MgNiS2 (Fd-3m) (on the lattice of MnNiS2) was studied in rVV10 (remark: doubtful), where its net spin moment equals 0.29 μB/atom.

Within DFT (PBE), MnCo (R-3m) (-1% uniaxial strain along [11-20]) (remark: doubtful) is found to have a net spin moment of 0.32 μB/atom.

Within DFT (PBE), CsCl-type FeCo (-1% biaxial strain in the (001) plane) is found to have a net spin moment of 2.22 μB/atom. In experiments on unstrained Fe0.5Co0.5 (Pm-3m), the saturation moment per atom is 2.42 μB (magnetization).

Within r2SCAN meta-GGA, Os$_2$Mn$_2$O$_7$ (Fd-3m) is found to have a net spin moment of 1.13 μB/atom.

Within DFT (PBEsol), Ni$_4$ZrHfCo$_4$ (Cmmm) is found to have a net spin moment of 0.61 μB/atom.

Within PBE+U, Fe$_3$Gd$_4$B$_6$ (R-3m) is found to have a net spin moment of 1.99 μB/atom.

CoMnC$_2$O$_6$ (R-3) (-0.75% biaxial strain in the (0001) plane) was studied in DFT (PBE), where its net spin moment equals 0.20 μB/atom.

SnMnNSb (P3m1) was studied in RPBE, where its net spin moment equals 0.75 μB/atom.

VRh2Sn (I4/mmm) (+1% biaxial strain in the (001) plane, other dimensions held) was studied in DFT (PBEsol), where its net spin moment equals 0.30 μB/atom.

Ni$_6$CoMn (C2/m) was studied in r2SCAN meta-GGA, where its net spin moment equals 1.22 μB/atom.

Within DFT (PBE), BiMn$_2$Cl (P-6m2) is found to have a net spin moment of 0.00 μB/atom.

Within DFT (PBE), PdFeCo3Ni3 (P4mm) is found to have a net spin moment of 1.26 μB/atom.